Formula  Symmetry  System  Method  Remark  Result  observed
CoSn  P2_13  -  r2SCAN  -  largest site-resolved magnetic moment 1.16 μ_B; saturation magnetisation μ_0M_s 0.37 T; magnitude of the spin polarisation P at the Fermi energy 100 %; energy by which FM order is favored over the best competing order 18 meV per magnetic atom  -
Mn3Nb6O11  P-3m1  -  r2SCAN  -  elastic shear modulus 76 GPa; Young's modulus E 201 GPa  -
perovskite CsCaH3  Pm-3m  -  r2SCAN  -  ΔE_f -0.51 eV atom⁻¹  -
Mn2ZnGa  P4/mmm  -  r2SCAN, under hydrostatic pressure  -  bulk modulus from hydrostatic compression 90 GPa  -
FeCo4Al  C2/m  -  r2SCAN  -  net magnetic moment μ 1.61 μB per atom  -
LaHf3N4  P6_3/mmc  -  r2SCAN  -  crystallographic density D_x 11.73 g/cc; E_compound − E_competing phases 43 meV atom⁻¹; crystal binding energy relative to isolated atoms 7.09 eV atom⁻¹; density of states at the Fermi level 0.30 per eV per atom  -
NaSrYH6  P3  -  r2SCAN  -  bulk modulus B 41 GPa  -
Ir3Ge  I4/mcm  (001) surface  r2SCAN  -  E_surf 2.39 J m-2  -
BiMgVO5  P2_1/c  -  r2SCAN+U  -  crystallographic density D_x 5.43 g/cc; E_compound − E_competing phases -19 meV atom⁻¹  density = 5.455 g/cm³ (powder, calculated from X-ray cell, X-ray diffraction)
B1 CsF  -  NSP calculation  r2SCAN  -  theoretical VBM–CBM gap 6.13 eV  CsF (rocksalt, Fm-3m): band gap = 9.9 eV
TlSmS2  R-3m  -  r2SCAN+rVV10  -  elastic shear modulus 28 GPa; Young's modulus E 72 GPa  -
Ti2V3C4  C2/m  -  r2SCAN  -  net magnetic moment μ 0.00 μB per atom  -
HgSO4  F-43m  -  r2SCAN  -  average volume per atom 25.0 A^3/atom  HgSO4 (Pmn21): volume = 12.65 Å³/atom (diffraction)
chalcopyrite MgGeAs2  -  -  GW (G0W0 from HSE06)  -  theoretical VBM–CBM gap 1.85 eV  -
Lu2MnSe4 spinel  -  (100) surface plane  r2SCAN  -  E_surf 0.57 J m-2  -
ScMo2O6  P4_2/mnm  (100) surface plane  r2SCAN  -  E_surf 1.16 J m-2  -
zincblende InAs  F-43m  -  r2SCAN  -  net magnetic moment μ 0.00 μB per atom  -
La2AlTe  Cmcm  -  r2SCAN+rVV10  the magnetic order is undecided  net magnetic moment μ 0.06 μB per atom  -
ScSbS4  P-1  -  HSE06  -  theoretical VBM–CBM gap 2.15 eV  -
BaSi2-type BaGe2  -  -  r2SCAN  -  net magnetic moment μ 0.00 μB per atom  -
ZnBe2Te3  Cc  -  a photovoltaic cell's simulation (drift-diffusion, with HSE06's gap and AMSET on r2SCAN's bands)  -  PV cell efficiency (lamp illumination) 0.182 %; J–V curve fill factor under lamp irradiation 75 %; short-circuit current per unit incident power under lamp illumination 2 mA/W; open-circuit photovoltage under lamp light 1.20 V  -
Hf2TaGe2  P4/mbm  (111) surface plane  r2SCAN  -  E_surf 2.13 J m-2  -
rock-salt CaTe  Fm-3m  -  r2SCAN+rVV10  -  average volume per atom 32.0 A^3/atom  volume = 31.93 Å³/atom (diffraction)
ordered W0.75Mo0.25S2  P-6m2  -  r2SCAN+rVV10  -  net magnetic moment μ 0.00 μB per atom  -